First-principles data

DFT (LDA) run on Fe2Ni, (10-10)-oriented film, t_film ≈ 10 Å, surface ∥ parent {211}_cubic, outermost Fe → Al finished: calculated band gap = 0.00 eV
rev-vdW-DF2 run on monoclinic molybdenum ditelluride finished: calculated band gap = 0.00 eV; vs measured: MoTe2 (P21/m): band gap = 0.01 eV (film, 1 layer, Arrhenius fit of resistance near charge neutrality)
DFT-HSE06 run on GaAlNP [P3m1], (11-20) surface, t_film = 8.6 Å finished: calculated band gap = 1.93 eV
HSE06@PBE run on Janus SnSSe [P3m1], isolated sheet, 3 monolayers finished: calculated band gap = 1.27 eV; vs measured: SnSSe (alloy, P-3m1): band gap = 1.59 eV (nanostructure, diffuse reflectance)
DFT-PBE run on Sr (strontium), (311)-oriented film, roughly 8 angstroms thick finished: calculated band gap = 0.00 eV
r2SCAN+D3(BJ) run on 3R-tantalum disulfide finished: calculated band gap = 0.00 eV
PBE0@PBE run on HfMoO5 [Pmn21], (100) surface, t_film = 3.8 Å finished: calculated band gap = 4.91 eV
DFT-PBEsol run on CoTi, (110) film, about 8 Å thick, with Zr for the outermost Ti finished: calculated band gap = 0.00 eV
DFT-PBEsol run on W6C5 [C2/m], (110) surface, 4.4 Å film finished: calculated band gap = 0.00 eV
DFT-HSE06 run on LaCuOS (lanthanum copper oxysulfide) [P-6m2], (11-20) surface, t_film = 8.0 Å finished: calculated band gap = 2.80 eV; vs measured: LaCuOS (1111): band gap = 3.1 eV (p-type)
DFT-PBEsol run on SnPtSe2S2, isolated sheet finished: calculated band gap = 1.19 eV
SCAN run on luzonite-type InGa3P4 [P-43m] finished: calculated band gap = 1.53 eV
HSE03 run on LiH (lithium hydride) [Fm-3m] finished: calculated band gap = 3.78 eV
HSE06@PBE run on InNbP2Br2 [Pm], sheet, 2 layers finished: calculated band gap = 0.65 eV
DFT-HSE06 run on Ga8Te3SeS4, sheet finished: calculated band gap = 2.10 eV
HSE06@PBE run on 4H-SnS2 [P63mc], sheet, 4 layers finished: calculated band gap = 2.03 eV; vs measured: bulk SnS2 (4-layer polytype, P63mc): band gap = 2.22 eV (optical absorption)
PBE+rVV10L run on TaNbO5 [Pmn21] finished: calculated band gap = 2.15 eV
HSE06@PBE run on MgTa2O6 [P42/mnm], (001) surface, 13.9 Å film finished: calculated band gap = 4.73 eV; vs measured: bulk MgTa2O6 (P42/mnm): band gap = 4.28 eV (absorption edge in optical transmission)
rSCAN run on RbKTiCl6 [F-43m] finished: calculated band gap = 2.40 eV
DFT-r2SCAN run on HfGeO4 [Cmmm], (100) surface, 13.2 Å film finished: calculated band gap = 1.79 eV
revPBE run on Y2AlSnSi2 [C2/m], (010) surface, t_film = 4.2 Å finished: calculated band gap = 0.00 eV
r2SCAN+D3(BJ) run on GaAl3Sb4 [Amm2] finished: calculated band gap = 0.85 eV
DFT-PBE run on TiCrO4 [Cmmm], (010) surface, 9.7 Å film finished: calculated band gap = 0.00 eV
DFT-r2SCAN run on Al3PN2 [Cmc21] finished: calculated band gap = 3.02 eV
revPBE+D3(BJ) run on AlInGa2P3As [Pm] finished: calculated band gap = 1.05 eV
DFT-PBEsol run on α-KHF2 [I4/mcm] finished: calculated band gap = 7.07 eV
DFT-HSE06 run on chalcopyrite copper indium diselenide, (110) surface, t_film = 8.2 Å finished: calculated band gap = 1.58 eV; vs measured: bulk CuInSe2 (chalcopyrite, I-42d): band gap = 0.98 eV
HSE06@PBE run on α-molybdenum trichloride [C2/m], isolated sheet, number of layers: 1 finished: calculated band gap = 1.65 eV
DFT (LDA) run on TiMoN [I-4m2] finished: calculated band gap = 0.00 eV
DFT-PBEsol run on α-cristobalite GeO2 [P41212], (100) surface, 5.0 Å film finished: calculated band gap = 3.53 eV; vs measured: bulk GeO2 (rutile, P42/mnm): band gap = 4.6 eV (single crystal, spectroscopic ellipsometry)
PBE+D3(BJ) run on wurtzite GaP [P63mc] finished: calculated band gap = 1.47 eV; vs measured: GaP (P63mc): band gap = 2.19 eV (nanostructure, film, 10 K, photoluminescence excitation)
DFT-PBE run on rock-salt lead selenide [Fm-3m] finished: calculated band gap = 0.26 eV; vs measured: band gap = 0.28 eV (300 K, direct)